Simulation summary

With PBEsol, we obtain for tetragonal GaAl2P3 (No. 119) a lowest optical phonon at the zone centre (negative if imaginary) of 107.1 cm⁻¹, a mean lattice thermal conductivity at 300 K of 39.30 W/(m K), a lattice thermal conductivity across the c axis at 300 K of 43.84 W/(m K) and a mean lattice thermal conductivity at 300 K with a single isotope of each element of 40.10 W/(m K).
Calculations on tetragonal AlBAs2 (No. 115) (+1% (001) biaxial strain) with PBEsol+SOC yield a mean electron effective mass of 0.47 m_e.
With PBEsol, we obtain for zinc blende ZnS (No. 216) (+2.4% (001) biaxial strain) a volume of 19 Å³/atom. In the lab, unstrained ZnS (F-43m) shows a volume of 19.84 Å³/atom (diffraction).
Calculations on SrFI (P4/nmm) with PBEsol yield a shear modulus (Hill average) of 14.29 GPa, a Young's modulus (Hill average) of 34.49 GPa, an elastic constant C11 of 66.26 GPa, an elastic constant C12 of 12.78 GPa and an elastic constant C13 of 13.91 GPa.
Calculations on zinc blende CdS (+2.4% (001) biaxial strain) with PET-OMAD-S (machine-learned potential) yield a volume of 25 Å³/atom. When unstrained CdS (F-43m) is measured, the volume is 24.81 Å³/atom (diffraction).
With LDA, we obtain for NaCl-type SrS (under biaxial strain of +4.5% in the (111) plane, other dimensions fixed) an energy relative to the unstrained cell of 39.84 meV/atom and a mean in-plane stress, positive in tension of 5.021 GPa.
With PBE0@PBE, we obtain for zinc blende ZnO (+2% strain along [001], no Poisson relaxation) a calculated smallest direct gap of 3.110 eV. Experiment gives unstrained ZnO (zinc blende, F-43m) a band gap of 3.27 eV.
With r²SCAN, we obtain for cubic NaZnF3 a mean electron effective mass of 0.48 m_e.
Calculations on CaC2-type SrC2 (uniaxial [110] strain of -1%) with PBE0@PBE yield a calculated band gap of 3.6 eV.
Calculations on tetragonal YC2 (I4/mmm) (at 12 GPa) with r²SCAN yield a change in volume of -8.334 %.
Calculations on B2 RhGa with LDA yield a density of states within about 0.2 eV of the Fermi level of 0.408 states/eV per atom and a mean Fermi velocity of 4.839 10⁵ m/s.
With PBEsol, we obtain for rock salt CaS (+0.75% (001) biaxial strain) (remark: doubtful) a mean electron effective mass of 0.41 m_e.
Calculations on laurite (RuS2) with SCAN yield a calculated smallest direct gap of 1.115 eV. In the lab, it shows a smallest direct gap of 1.85 eV.
Calculations on hexagonal Li3As (No. 194) with PBE yield a volume of 16 Å³/atom. Experiment gives it a volume of 16.27 Å³/atom (diffraction).
Calculations on chalcopyrite AgAlTe2 with PBEsol yield a shear modulus (Hill average) of 17.59 GPa, a Young's modulus (Hill average) of 47.25 GPa, an elastic constant C11 of 66.20 GPa, an elastic constant C12 of 42.25 GPa and an elastic constant C13 of 42.94 GPa.
Calculations on trigonal Zn2SSe (No. 156) (+0.8% (0001) biaxial strain) with Stillinger-Weber (force field) yield a lowest optical phonon at the zone centre (negative if imaginary) of 97.97 cm⁻¹.
With HSE06@PBE, we obtain for Al3P2Sb (I-4m2) (+1.6% biaxial strain in the (001) plane) a calculated band gap of 1.7 eV.
With PBE, we obtain for B2 ZrRu (Pm-3m) (remark: doubtful) a mean Fermi velocity of 6.368 10⁵ m/s.
Calculations on tetragonal InBAs2 (No. 115) with PBEsol yield a mean distance to the nearest neighbour of 2.272 Å, a lattice constant a of 3.736 Å, a lattice constant c of 5.754 Å and a mean distance from the In site to its 4 nearest neighbours of 2.573 Å.
With r²SCAN, we obtain for AlNbC2 (R-3m) a formation energy of -0.2 eV/atom.
Calculations on hexagonal diamond Si (No. 194) with PBEsol yield an elastic constant C33 of 210.9 GPa, an elastic constant C44 of 47.01 GPa, a Poisson's ratio (Hill average) of 0.237, a Vickers hardness (empirical estimate) of 9.064 GPa, a longitudinal speed of sound in a polycrystal of 8.641 km/s and a transverse speed of sound in a polycrystal of 5.076 km/s. Experimentally, Si (Fd-3m) has a Poisson's ratio of 0.22 (polycrystal, polysilicon) and a transverse speed of sound of 5.39 km/s (single crystal). Experimentally, Si (diamond structure, Fd-3m) has a longitudinal speed of sound of 8433 m/s. Experimentally, Si (diamond, Fd-3m) has a Knoop hardness of 1150 kgf/mm² (300 K).
With MACE-MPA-0 (machine-learned potential), we obtain for B1 ScSb a volume of 26 Å³/atom. When it is measured, the volume is 25.05 Å³/atom (diffraction).
Calculations on fluorite CdF2 (No. 225) (at 10 GPa) with LDA yield a hole mass (harmonic mean over directions) of 2.911 m_e.
With MS2, we obtain for trigonal TaVC2 (No. 156) (fixed TaSiC2 cell) a density of states within about 0.2 eV of the Fermi level of 0.676 states/eV per atom and a mean Fermi velocity of 3.578 10⁵ m/s.
Calculations on trigonal TaNbN2 (No. 164) with r²SCAN yield an elastic constant C33 of 681.8 GPa, an elastic constant C44 of 220.1 GPa, a Poisson's ratio (Hill average) of 0.234, a longitudinal speed of sound in a polycrystal of 7.397 km/s, a transverse speed of sound in a polycrystal of 4.361 km/s and an elastic Debye temperature of 654.5 K.
Calculations on monoclinic GaAl2PSb2 (No. 8) with LDA yield a calculated smallest direct gap of 0.813 eV.
With PBEsol, we obtain for cubic Sc4AgRh3 (No. 229) a bulk modulus of 137 GPa.
With PBEsol, we obtain for zinc-blende BeSe (F-43m) (-2.25% biaxial strain in the (001) plane) a hole mass (harmonic mean over directions) of 0.345 m_e, a shear modulus (Hill average) of 56.09 GPa, a Young's modulus (Hill average) of 139.2 GPa, an energy relative to the unstrained cell of 8.894 meV/atom and a mean in-plane stress, positive in tension of -3.478 GPa.
Calculations on trigonal Hf2TiCN2 (No. 156) with PET-OMat-S (machine-learned potential) yield a shear modulus (Hill average) of 161.2 GPa, a Young's modulus (Hill average) of 394.7 GPa, an elastic constant C11 of 448.5 GPa, an elastic constant C12 of 129.2 GPa, an elastic constant C13 of 140.0 GPa and an elastic constant C33 of 434.4 GPa.
With PBEsol, we obtain for rock salt HfC (No. 225) (at 16 GPa) a lattice constant a of 4.519 Å, a density of 13.71 g/cm³, a mean distance to the nearest neighbour of 2.260 Å, a shortest distance from Hf to its first shell of neighbours of 2.260 Å, a longest distance from Hf to its first shell of neighbours of 2.260 Å and a change in volume of -5.598 %. Experiment gives HfC (Fm-3m) at ambient pressure a = 4.64 Å (powder, X-ray diffraction). Experiment gives HfC (NaCl type, Fm-3m) at ambient pressure a density of 12.67 g/cm³ (X-ray density).
With PBE, we obtain for rhombohedral HfTiWC2 (No. 160) a calculated band gap of 0.0 eV.
Calculations on alpha-quartz SiO2 with PBEsol yield a lattice constant a of 4.958 Å, a lattice constant c of 5.453 Å, a density of 2.578 g/cm³, a mean distance to the nearest neighbour of 1.621 Å, a shortest distance from O to its first shell of neighbours of 1.621 Å and a longest distance from O to its first shell of neighbours of 1.625 Å. Measurements on it find a = 4.913, c = 5.405 Å (alpha quartz, 298 K, X-ray powder diffraction) and a density of 2.65 g/cm³ (β-quartz (low-temperature, trigonal), 298 K).